Calculated properties

KMoPO5Cl (P4/nmm) was studied in PBEsol+DMFT, where its long-time d-shell moment in the paramagnet (maximum over sites) equals 0.943 μB and its max. instantaneous d moment equals 1.683 μB.
Within r2SCAN, Au substituting for Mg in MgAl2O4 (Cmcm) (1 in 10) is found to have a cell length a of 2.788 Å, a b of 9.210 Å, a cell parameter along the c axis of 9.433 Å, a ⟨dNN⟩ (dopant site, 6-fold coordination) of 2.276 Å and a relative variation of the volume per atom of 1.546 %.
Within r2SCAN, a (010) slab of MnFeGe (Pmmn) (t_film = 7.5 Å) is found to have an avg. NN distance rNN of 2.487 Å, a vertical distance between the film's topmost and bottommost nuclei of 6.198 Å and a minimum nearest-neighbour distance of 2.443 Å.
Within vdW-DF-C09, a (010) slab of PtNi2Cu3 (Cm) (t_film = 7.8 Å) (remark: doubtful: it includes the strain energy of another functional's geometry) is found to have an E_surf of 2.74 J/m^2.
Within vdW-DF2, a (101) surface slab of Ti3Ir2Pt (~11 Å thick ({301} of the parent tetragonal lattice), outermost Ir replaced by Co) is found to have a magnetization M of 0.03 μB per atom.
K2Zn2ScInCl12 (C2) was studied in HSE03 (remark: doubtful: it includes the strain energy of another functional's geometry), where its energy of mixing ΔE_mix (reference states: KZnInCl6 and KZnScCl6, both in space group P312) equals -0.031 meV/atom.
Within r2SCAN, the neutral neon interstitial in Sc5Pd4Ge6 (C2/m) (30 atoms/cell) is found to have an electronic density of states near the Fermi level (within about 0.4 eV) of 0.298 states/eV per atom.
Experimentally, undoped GeS2 (phase not stated) has a band gap of 3.4 eV. Iridium on the germanium site (site 1 of 2) in GeS2 (Fdd2) (16.7% Ir-doped) was studied in LDA (remark: doubtful), where its theoretical widest band gap in the vicinity of the Fermi level equals 0.457 eV.
The (110) surface of Fe3Co3Ni (I4mm) (6.9 Å film) was studied in r2SCAN+rVV10 (remark: doubtful: it includes the strain energy of another functional's geometry), where its E_surf equals 2.82 J/m^2.
Fluorine on the oxygen site (site 2 of 4) in monoclinic Ba2CoSi2O7 (site fraction 1/28) was studied in AM05, where its M_tot per cell equals 11 μB and its highest spin moment of any atom equals 2.554 μB.
Within HISS, the (010) surface of InAl2B2As5 (Cm) (7.5 Å film) is found to have an ionisation energy of 5.88 eV.
A (001) slab of Fe2Ir (Cmcm) (t_film = 8.0 Å) was studied in HSE06 (remark: not the ground state; doubtful: it includes the strain energy of another functional's geometry), where its E_surf equals 1.14 J/m^2.
A (11-20) slab of Rb2NaMnH6 (P-3m1) (t_film = 5.9 Å) was studied in r2SCAN, where its magnetization M equals 0.20 μB per atom.
CdHg4S2Te3 (Cm) was studied in HSE06, where its theoretical E_gap equals 0.00 eV.
Within RS-DDH, iodine on the chlorine site (site 2 of 3) in β-Y2NCl3 (C2/m) (site fraction 1/18) is found to have a theoretical widest band gap in the vicinity of the Fermi level of 3.812 eV and a theoretical E_LUMO − E_HOMO of 3.812 eV.
A (110) slab of AuCuIn (I4mm) (t_film = 9.6 Å) was studied in HSE06 (remark: doubtful), where its electronic density of states near the Fermi level (within about 0.2 eV) equals 0.250 states/eV per atom.
Within PBEsol+DMFT, manganese on the magnesium site in rocksaline MgMoN2 (5.56% Mn-doped) is found to have a long-time d-shell moment in the paramagnet (maximum over sites) of 4.589 μB and a max. instantaneous d moment of 4.636 μB.
Within r2SCAN, a (110) slab of RuFeIrSi (F-43m) (t_film = 6.2 Å) is found to have an E_surf of 2.07 J/m^2.
Within HSE12s, the (001) surface of MgB4 (Pnma) (7.4 Å film) is found to have a theoretical minimum direct band gap of 1.035 eV.
Within HISS, the (11-20) surface of LiMnIrO6 (P312) (5.0 Å film) is found to have a highest spin moment of any atom of 1.815 μB.
Within optB86b-vdW, arsenic on the phosphorus site in SrRh2P2 (I4/mmm) (site fraction 1/10) (remark: doubtful: it includes the strain energy of another functional's geometry) is found to have a substitution energy E_sub of 0.41 eV.
A neutral Cu interstitial in Ca6Au5Cu (Cmmm) (36-atom cell, from the pure elements) was studied in HSE06 (remark: doubtful: it includes the strain energy of another functional's geometry), where its energy of formation equals 1.22 eV.
When undoped TiO2 (anatase, I41/amd) is measured, the band gap is 3.2 eV. Within HSE03, gold on the titanium site in anatase (TiO2) (site fraction 1/10) (remark: doubtful) is found to have a theoretical widest band gap in the vicinity of the Fermi level of 1.463 eV.
Phosphorus on the oxygen site in quadruple perovskite LaRu4Cu3O12 (site fraction 1/24) was studied in MACE-MPA-0 (machine-learned potential), where its substitution energy E_sub equals 2.21 eV.